Calculations on monoclinic C$_{16}$H$_{28}$CuN$_{2}$O$_{2}$ [C2/c, No. 15] (-1.5% equibiaxial strain in (100)) with r²SCAN+D4 yield a volume of 8.6 Å³ per atom. As measured, unstrained C16H28CuN2O2 (C2/c) has a volume of 9.14 Å³/atom (173 K, diffraction).
With MS-B86bl, we obtain for La2FeNiO6 [R-3] a density of states within about 0.2 eV of the Fermi level of 0.475 states/eV per atom, a spin polarisation near the Fermi level of -99.17 % and a largest spin moment on one atom of 1.975 μB.
Calculations on tetragonal ordered ScW$_{0.5}$Mo$_{0.5}$ [P4mm, No. 99] with BEEF-vdW yield a volume of 19.7 Å³ per atom.
With DFT-LDA, we obtain for trigonal In$_{2}$Al$_{4}$As$_{5}$Sb [P3m1, No. 156] (remark: doubtful: it includes the strain energy of another functional's geometry) a formation energy of -0.29 eV per atom.
With r2SCAN meta-GGA, we obtain for FeB-type manganese monoboride [Pnma, No. 62] (-0.75% equibiaxial strain in (010)) a magnetic moment of 1.03 μB per atom. In experiments on unstrained MnB (Pnma), the saturation moment per atom is 0.93 μB (VSM).
Calculations on cubic MnCu$_{2}$Ga [Fm$\bar{3}$m, No. 225] (initially in the Fm-3m phase) with r2SCAN meta-GGA yield a volume of 12.9 Å³ per atom.
With r2SCAN meta-GGA, we obtain for orthorhombic Mg$_{2}$BiPO$_{6}$ [Cmcm, No. 63] a formation energy of -2.55 eV per atom.
Calculations on WS2 [Pa-3] with revTPSS yield a density of states within about 0.4 eV of the Fermi level of 1.013 states/eV per atom.
Calculations on orthorhombic Zr$_{4}$FeCu$_{3}$ [Pmmm, No. 47] with MACE-MPA-0 (machine-learned potential) yield a shear modulus (Hill average) of 39.23 GPa, a Young's modulus (Hill average) of 105.7 GPa, a Poisson's ratio (Hill average) of 0.348, a longitudinal speed of sound in a polycrystal of 4.762 km/s, a transverse speed of sound in a polycrystal of 2.301 km/s and an elastic Debye temperature of 298.7 K.
Calculations on Ag8Ga [I4/mmm] (on the lattice of Ag8Pb) with DFT (PBEsol) (remark: doubtful) yield a density of states within about 0.2 eV of the Fermi level of 0.328 states/eV per atom.
Calculations on tetragonal VMnNi$_{2}$ [I4/mmm, No. 139] with DFT (PBEsol) (remark: doubtful) yield a density of states within about 0.2 eV of the Fermi level of 0.759 states/eV per atom, a mean Fermi velocity of 2.803 10⁵ m/s, a spin polarisation near the Fermi level of -0.79 %, a shear modulus (Hill average) of 113.6 GPa, a Young's modulus (Hill average) of 289.5 GPa and an elastic constant C11 of 282.2 GPa.
With SevenNet-0 (machine-learned potential), we obtain for tetragonal BaTa$_{4}$O$_{6}$ [P4/mmm, No. 123] a bulk modulus of 147 GPa.